Compound & Symmetry & Case & Functional & Remark & Result & experiment \\
\hline
trigonal Al$_2$Mn$_3$PdZr$_2$ & P3m1 & - & r²SCAN & - & density of states within about 0.2 eV of the Fermi energy 0.443 states/eV per atom; spin polarization ratio near the Fermi energy -30.03 %; maximum site-projected spin moment 3.905 μB & - \\
Cd3HgSe4 & Pmm2 & - & mBEEF & - & average volume per atom 29 A^3/atom & - \\
hexagonal MoReS$_4$ & P$\bar{6}$m2 & under 0.5 GPa pressure & LDA & - & magnetization M 0.0 μ_B/atom & - \\
monoclinic Bi$_{2}$AlS$_{4}$Cl & C2/m & under 1.5 GPa & PET-MAD-S 1.6 (machine-learned potential) & - & average volume per atom 22 A^3/atom & - \\
AgTlSiSe4 & I-4 & - & PET-OMAD-S (machine-learned potential) & - & E$_{form}$ -0.3 eV/atom & - \\
hcp copper & P6$_3$/mmc & biaxially strained by +1.5% in the (0001) plane & GFN1-xTB (tight binding) & - & E(ε) − E(0) 1.761 meV atom⁻¹; average of the two in-plane principal stresses (tension taken as positive) 1.515 GPa & - \\
CaTiIrAl & P-42m & - & r2SCAN+rVV10 & doubtful: it includes the strain energy of another functional's geometry & E$_{form}$ -0.4 eV/atom & - \\
hexagonal GaPuSn & P6/mmm & - & r²SCAN & - & density of states within about 0.2 eV of the Fermi energy 1.152 states/eV per atom; spin polarization ratio near the Fermi energy 62.54 %; maximum site-projected spin moment 5.443 μB & - \\
tetragonal In$_2$MoO$_6$ & I$\bar{4}$2m & - & PET-OMAD-S (machine-learned potential) & - & average volume per atom 13 A^3/atom & - \\
HfNb2WO10 & P4 & at 10 GPa & HSE & - & calculated band gap 3.2 eV & - \\
rhombohedral CdCr$_2$O$_6$V & R3 & - & MACE-MPA-0 (machine-learned potential) & - & average volume per atom 11 A^3/atom & - \\
tetragonal niobium mononitride & I4$_1$md & - & SevenNet-l3i5 (machine-learned potential) & - & compression modulus 266 GPa & NbN (hexagonal epsilon-NbN, P63/mmc): bulk modulus = 360 GPa (powder, synchrotron XRD in diamond-anvil cell) \\
Na2H4GaO4Cl & P4/nmm & - & MACE-MPA-0+D3(BJ) (machine-learned potential) & - & average volume per atom 12 A^3/atom & - \\
Be2Hf & P6/mmm & +2.25% uniaxial strain along [11-20] & PET-MAD-S 1.6 (machine-learned potential) & - & E(ε) − E(0) 3.553 meV atom⁻¹; uniaxial stress (tension positive) 3.946 GPa & - \\
tetragonal Cu$_2$Nb & I4/mmm & - & r²SCAN & - & density of states within about 0.2 eV of the Fermi energy 0.701 states/eV per atom; average band velocity magnitude at E$_F$ 5.765 10⁵ m/s; G$_{VRH}$ 56.59 GPa; aggregate Young's modulus Y (VRH) 152.6 GPa; elastic stiffness c11 225.7 GPa; elastic stiffness c12 136.1 GPa & - \\
rhombohedral AgInSeTe & R3m & biaxially strained by +1.2% in the (0001) plane & WC & doubtful & average band velocity magnitude at E$_F$ 3.150 10⁵ m/s & - \\
BeAg2VSe4 & I-4 & - & r²SCAN & - & average volume per atom 23 A^3/atom & - \\
orthorhombic GeIr & Pnma & under 12 GPa pressure & WC & - & average volume per atom 15 A^3/atom & GeIr (Pnma) at ambient pressure: volume = 15.37 Å³/atom (diffraction) \\
trigonal BiGa$_2$O$_6$Sc & P$\bar{3}$ & - & mBEEF & doubtful: it includes the strain energy of another functional's geometry & E$_{form}$ -2.3 eV/atom & - \\
Ir3AgCu4 & Cm & -1% biaxial strain in the (001) plane & PET-OMAD-S (machine-learned potential) & - & average volume per atom 13 A^3/atom & - \\
ZrTaSe2Te2 & P-3m1 & - & r2SCAN+D3(BJ) & - & density of states within about 0.2 eV of the Fermi energy 0.458 states/eV per atom & - \\
orthorhombic indium(II) sulfide & Pnnm & - & PBEsol+D3 & - & calculated E$_g$^dir 1.720 eV & smallest direct gap = 2.58 eV (orthorhombic, single crystal, 10 K, optical absorption) \\
Sc5PAs4 & Immm & - & r²SCAN & - & E$_{form}$ -1.6 eV/atom & - \\
cubic InPtTi$_6$ & Pm$\bar{3}$ & - & HSE & - & average volume per atom 17 A^3/atom & - \\
tetragonal Al$_2$Mo$_5$Ti & P$\bar{4}$m2 & - & AM05 & - & E$_{form}$ -0.3 eV/atom & - \\
rhombohedral hafnium(IV) selenide & R$\bar{3}$m & - & HSE06+D3 & - & ρ$_{calc}$ 7.111 g/cm^3; average distance from each atom to its closest neighbor 2.660 Å; length of lattice vector a 3.741 Å; lattice parameter c 19.45 Å; average distance from the Hf site to its 6 nearest neighbors 2.660 Å & HfSe2 (P-3m1): density = 7.46 g/cm³ \\
orthorhombic Co$_3$FeMnNi$_3$ & Cccm & - & r²SCAN & - & magnetization M 1.7 μ_B/atom & - \\
orthorhombic Al$_3$AsN$_2$ & Cmc2$_1$ & biaxially strained by +1.5% in the (001) plane & LDA & - & m$_h$* (harmonic average over directions) 0.998 m0 & - \\
half-Heusler BiGdPd & - & - & GGA-PBEsol & - & magnetization M 2.3 μ_B/atom & - \\
monoclinic AlGa$_3$S$_4$Sn$_4$ & Pm & under 1.5 GPa pressure & HSEsol & doubtful: the cells may differ in a second way, such as a distortion that only some of them made, so their differences needn't come from the stated change & density of states within about 0.4 eV of the Fermi energy 0.261 states/eV per atom & - \\
Zn2Si2AsP2Sb & P1 & - & HSE & - & calculated band gap 1.5 eV & - \\
rhombohedral Cu$_2$NiPt$_5$ & R$\bar{3}$m & - & r²SCAN & - & density of states within about 0.2 eV of the Fermi energy 0.887 states/eV per atom; spin polarization ratio near the Fermi energy -20.69 %; maximum site-projected spin moment 1.063 μB & - \\